Simulation summary

## hexagonal SrLiAs (P-6m2)
optB88-vdW results
wavenumber of the lowest-lying optical phonon at the Brillouin zone centre (negative if imaginary): 95.68 1/cm

## monoclinic Ge5SSeTe3 (Cm)
r2SCAN results
wavenumber of the lowest-lying optical phonon at the Brillouin zone centre (negative if imaginary): 38.89 1/cm

## gurimite (Ba3V2O8), P = 8 GPa
r2SCAN results
wavenumber of the lowest-lying optical phonon at the Brillouin zone centre (negative if imaginary): 55.37 1/cm
average ε∞: 3.874
isotropically averaged refractive index n(λ → ∞): 1.968
refractive index difference ne − no: 0.014

## orthorhombic BrF5 (Cmc21)
PBEsol+D3(BJ) results
wavenumber of the lowest-lying optical phonon at the Brillouin zone centre (negative if imaginary): -58.26 1/cm

## TlSe-type InGaTe2 (I4/mcm), +2% biaxial strain in the (110) plane, other dimensions held
PBEsol results
remark: doubtful
wavenumber of the lowest-lying optical phonon at the Brillouin zone centre (negative if imaginary): -37.79 1/cm

## rhombohedral CsAlSbH (R3m)
PBEsol results
wavenumber of the lowest-lying optical phonon at the Brillouin zone centre (negative if imaginary): 64.11 1/cm
average ε∞: 7.210
isotropically averaged refractive index n(λ → ∞): 2.685

## β-GaS
optB88-vdW results
wavenumber of the lowest-lying optical phonon at the Brillouin zone centre (negative if imaginary): 35.59 1/cm

## orthorhombic Sr2SnO4 (Cmce), P = 2.5 GPa
MACE-MPA-0 (machine-learned potential) results
wavenumber of the lowest-lying optical phonon at the Brillouin zone centre (negative if imaginary): -32.29 1/cm

## tetragonal Rb2SeBr4 (I4/mmm), +2% equibiaxial strain in (110)
r2SCAN results
wavenumber of the lowest-lying optical phonon at the Brillouin zone centre (negative if imaginary): 27.49 1/cm
average ε∞: 3.129
isotropically averaged refractive index n(λ → ∞): 1.769

## WMoIrAl (F-43m)
HSE06 results
wavenumber of the lowest-lying optical phonon at the Brillouin zone centre (negative if imaginary): 134.8 1/cm

## rhombohedral PtN2O2 (R-3m), P = 3 GPa
rVV10 results
wavenumber of the lowest-lying optical phonon at the Brillouin zone centre (negative if imaginary): 91.29 1/cm

## rhombohedral Al4C3 (R-3m)
PBEsol results
wavenumber of the lowest-lying optical phonon at the Brillouin zone centre (negative if imaginary): 167.8 1/cm
directionally averaged lattice thermal conductivity κL at room temperature: 26.06 W/m·K
in-plane (⊥ c) lattice thermal conductivity at room temperature: 26.79 W/m·K
phonon thermal conductivity along the c-axis at room temperature: 24.59 W/m·K
average lattice thermal conductivity of the isotopically pure crystal at room temperature: 26.11 W/m·K

## layered perovskite Rb2MgF4, [100] axis strained uniaxially by +1%
HSE06 results
wavenumber of the lowest-lying optical phonon at the Brillouin zone centre (negative if imaginary): 79.30 1/cm

## Ta2O5 (Cmmm), started as Cmmm
r2SCAN results
wavenumber of the lowest-lying optical phonon at the Brillouin zone centre (negative if imaginary): -34.06 1/cm

## monoclinic GaB3Sb2As2 (Cm), [010] axis strained uniaxially by -2%
PBEsol results
wavenumber of the lowest-lying optical phonon at the Brillouin zone centre (negative if imaginary): 51.44 1/cm

## tetragonal PtRuNi2Si2 (P4mm)
HSE06 results
wavenumber of the lowest-lying optical phonon at the Brillouin zone centre (negative if imaginary): 111.5 1/cm

## orthorhombic Tl3ClBr2 (Immm)
r2SCAN results
wavenumber of the lowest-lying optical phonon at the Brillouin zone centre (negative if imaginary): 17.85 1/cm
average ε∞: 4.374
isotropically averaged refractive index n(λ → ∞): 2.091

## orthorhombic K2AgSb (Cmcm)
r2SCAN results
wavenumber of the lowest-lying optical phonon at the Brillouin zone centre (negative if imaginary): 55.87 1/cm
average ε∞: 6.489
isotropically averaged refractive index n(λ → ∞): 2.547

## V2W3C5 (Amm2)
MACE-MPA-0 (machine-learned potential) results
wavenumber of the lowest-lying optical phonon at the Brillouin zone centre (negative if imaginary): 120.5 1/cm

## hexagonal SrPd2In (P63/mmc), [11-20] axis strained uniaxially by +0.5%
r2SCAN results
wavenumber of the lowest-lying optical phonon at the Brillouin zone centre (negative if imaginary): 36.74 1/cm

## Zn4S2SeTe (P3m1)
PBEsol results
wavenumber of the lowest-lying optical phonon at the Brillouin zone centre (negative if imaginary): 37.12 1/cm
directionally averaged lattice thermal conductivity κL at room temperature: 9.349 W/m·K
in-plane (⊥ c) lattice thermal conductivity at room temperature: 10.34 W/m·K
phonon thermal conductivity along the c-axis at room temperature: 7.362 W/m·K
average lattice thermal conductivity of the isotopically pure crystal at room temperature: 9.741 W/m·K

## tetragonal CuAl3N2S2 (P-4m2)
PBEsol results
wavenumber of the lowest-lying optical phonon at the Brillouin zone centre (negative if imaginary): 84.83 1/cm

## BaSe3 (P-421m), at 1 GPa
PBEsol results
wavenumber of the lowest-lying optical phonon at the Brillouin zone centre (negative if imaginary): 61.31 1/cm
directionally averaged lattice thermal conductivity κL at room temperature: 1.411 W/m·K
in-plane (⊥ c) lattice thermal conductivity at room temperature: 1.396 W/m·K
phonon thermal conductivity along the c-axis at room temperature: 1.442 W/m·K
average lattice thermal conductivity of the isotopically pure crystal at room temperature: 1.423 W/m·K
observed: BaSe3 (P-421m) at ambient pressure: thermal conductivity = 1.07 W/(m K) (polycrystal, 295 K, total thermal conductivity of a semiconductor)

## Hg7S5Se2 (R3m)
Stillinger-Weber (force field) results
wavenumber of the lowest-lying optical phonon at the Brillouin zone centre (negative if imaginary): 21.53 1/cm

## YCu3P (I4mm)
PET-OMAD-S (machine-learned potential) results
wavenumber of the lowest-lying optical phonon at the Brillouin zone centre (negative if imaginary): 133.5 1/cm

## hexagonal LaInO3 (P63/mmc), -2.4% equibiaxial strain in (0001)
PBEsol results
wavenumber of the lowest-lying optical phonon at the Brillouin zone centre (negative if imaginary): 65.86 1/cm

## rhombohedral InGa3AlAs5 (R3m)
SevenNet-l3i5 (machine-learned potential) results
wavenumber of the lowest-lying optical phonon at the Brillouin zone centre (negative if imaginary): 38.11 1/cm

## orthorhombic CrIn2SbO8 (Cmmm)
SevenNet-0 (machine-learned potential) results
wavenumber of the lowest-lying optical phonon at the Brillouin zone centre (negative if imaginary): 76.52 1/cm

## tetragonal Ga2SiS (I-42d), [100] axis strained uniaxially by +1%
r2SCAN results
wavenumber of the lowest-lying optical phonon at the Brillouin zone centre (negative if imaginary): 84.40 1/cm
average ε∞: 10.23
isotropically averaged refractive index n(λ → ∞): 3.199

## Cd3Hg3Se5Te (P3m1)
r2SCAN results
wavenumber of the lowest-lying optical phonon at the Brillouin zone centre (negative if imaginary): 15.29 1/cm

## trigonal InGa3PSb3 (P3m1)
r2SCAN results
wavenumber of the lowest-lying optical phonon at the Brillouin zone centre (negative if imaginary): 32.51 1/cm

## cubic IrRhZnGa (F-43m), biaxially strained by +3% in the (110) plane, cell otherwise fixed
MACE-MPA-0 (machine-learned potential) results
wavenumber of the lowest-lying optical phonon at the Brillouin zone centre (negative if imaginary): 125.8 1/cm